{"compound": "brownmillerite-type Sr2In2O5", "method": "r²SCAN+rVV10", "mean electron mass [m_e]": 0.34}
{"compound": "InAsSe", "space_group": "Pnma", "method": "HSE06+D3", "volume [Å³/atom]": 25}
{"compound": "GdZrNi2As2", "space_group": "P-3m1", "method": "r2SCAN meta-GGA", "remark": "52% if the elements aren't told apart", "share of the equilibrium shape on its main form of face [%]": 27}
{"compound": "Ni6ZnSb", "space_group": "P-6m2", "method": "r2SCAN meta-GGA", "shear modulus [GPa]": 76, "Young's modulus [GPa]": 200}
{"compound": "Mg24Al15SbN32", "space_group": "P1", "method": "r2SCAN meta-GGA", "electronic permittivity by r2SCAN": 4.72}
{"compound": "NaCSO3F3", "space_group": "R-3", "method": "r²SCAN+rVV10", "energy of formation [eV/atom]": -1.7}
{"compound": "epsilon-Ag3Sn(010) surface", "space_group": "Pmmn", "method": "DFT (PBEsol)", "surface energy [J/m2]": 0.9}
{"compound": "Sc3Cu4Ge4(114) surface", "space_group": "Immm", "method": "r2SCAN meta-GGA", "work function [eV]": 4.3}
{"compound": "Er3HfN4", "space_group": "Cmmm", "method": "r2SCAN meta-GGA", "volume [Å³/atom]": 13}
{"compound": "Nd2Au2Zn15(0001) surface", "space_group": "R-3m", "method": "RPBE", "adsorption energy of whole CO in RPBE [eV]": -0.51}
{"compound": "Eu3In", "space_group": "P6_3/mmc", "method": "r²SCAN+rVV10", "elongation of the equilibrium shape": 1.07, "flatness of the equilibrium shape": 1, "mean surface energy of the equilibrium shape [J/m²]": 0.766, "formation energy of a 5 nm particle [eV per atom]": -0.174, "sphericity of the equilibrium shape": 0.98}
{"compound": "C6H4B2N2SeCl6", "space_group": "C2/c", "method": "r²SCAN+rVV10", "volume [Å³/atom]": 16, "measured": "volume 16.10 Å³/atom (296 K, diffraction)"}